Calculated properties

Compound; Space group; Case; Functional; Remark; Result; experiment
CdSnAs2; P3m1; at 2 GPa; DFT (LDA); -; "density of states N(E) averaged over approximately EF ± 0.2 eV 0.210 states/eV per atom; average band velocity magnitude at EF 3.346 10⁵ m/s"; -
β-GaS; #194; +4.5% biaxial strain in the (0001) plane, other dimensions held; HSE06@PBE; -; calculated direct band gap 1.583 eV; unstrained GaS (P63/mmc): smallest direct gap = 2.79 eV (powder, diffuse reflectance)
trigonal ordered AlAs0.5Sb0.5; #156; -; SCAN; -; effective mass of electrons 0.16 m_0; -
orthorhombic Ti3Nb2C2N3; #44; -1.5% biaxial strain in the (001) plane; DFT-r2SCAN; -; cell volume per atom 10.1 A^3/atom; -
orthorhombic ordered In0.5Ga0.5N; #26; -0.75% uniaxial strain along [010]; GFN1-xTB (tight binding); -; lowest Γ-point phonon frequency excluding acoustic modes (imaginary reported as negative) 68.87 cm^-1; -
orthorhombic ordered W0.75Mo0.25Se2; #44; -; rVV10; -; "a-axis length 3.353 angstrom; lattice parameter b 26.33 angstrom; lattice parameter c 5.809 angstrom; theoretical density 8.283 g/cc; average nearest-neighbor distance 2.571 angstrom; min. W–1NN distance 2.566 angstrom"; -
trigonal GeNbAsO6; #149; -; DFT-PBE; -; calculated VBM–CBM gap 0.93 eV; -
tetragonal FeCoPt2; #119; -; EAM (force field); -; lowest Γ-point phonon frequency excluding acoustic modes (imaginary reported as negative) 125.1 cm^-1; -
Ti4InAlC2; P-6m2; -3% biaxial strain in the (0001) plane; DFT-PBEsol; -; "a-axis length 2.982 angstrom; lattice parameter c 14.03 angstrom; theoretical density 5.490 g/cc; average nearest-neighbor distance 2.280 angstrom; min. C–1NN distance 2.061 angstrom; first-shell C bond distance (max.) 2.076 angstrom"; -
rhombohedral AlB4N5; #160; +2% biaxial strain in the (10-10) plane; GFN1-xTB (tight binding); -; "hole effective mass (harmonic mean over directions) 2.729 m_0; strain energy per atom 11.30 meV per atom; average of the two in-plane principal stresses (tension taken as positive) 12.58 GPa"; -
tetragonal La2CrO6; #121; -0.5% biaxial strain in the (001) plane; DFT-PBE; doubtful; effective mass of electrons 1.52 m_0; -
In3PAs2; Cmc21; -; mBJ; -; hole effective mass (harmonic mean over directions) 0.187 m_0; -